## Ti<sub>2</sub>AlC MAX phase (No. 194)
vdW-DF3-opt2 results
a-axis lattice constant: 3.052 Å
c-axis length: 13.645 Å
lab value: a = 3.04 Å (Cr2AlC type)

## orthorhombic SiSe<sub>2</sub> (No. 72)
rVV10 results
a-axis lattice constant: 5.942 Å
unit-cell edge length b: 9.583 Å
c-axis length: 5.948 Å
lab value: a = 6.003 Å (quoted from Pearson's Handbook, on the paper's own axes)